r2SCAN run on tetragonal TiTa2Mo5 intermetallic (I4/mmm), +1.6% uniaxial strain along [110] finished: volume = 16 Å³/atom
rev-vdW-DF2 run on O (P42/mnm), at 8 GPa finished: volume = 11 Å³/atom
PBEsol run on Fe14CoNi (I4/mmm), -1% biaxial strain in the (001) plane finished: volume = 11 Å³/atom
r2SCAN+rVV10 run on monoclinic Cs2PdHg2Cl8 (cesium palladium mercury chloride) (C2/m) finished: volume = 29 Å³/atom
PBEsol run on orthorhombic Nb5Ir7 intermetallic (Pmm2), +3.6% biaxial strain in the (001) plane finished: volume = 16 Å³/atom
r2SCAN+D3(BJ) run on monoclinic C3H2F6O4S2 (P21) finished: volume = 12 Å³/atom; vs experiment: volume = 13.13 Å³/atom (294 K, diffraction)
HSE06 run on KNbO3 (Amm2), at 10 GPa finished: volume = 12 Å³/atom; vs experiment: KNbO3 (Amm2) at ambient pressure: volume = 12.94 Å³/atom (diffraction)
rVV10 run on triclinic C34H20F4O2 (P-1) finished: volume = 10 Å³/atom; vs experiment: volume = 10.09 Å³/atom (93 K, diffraction)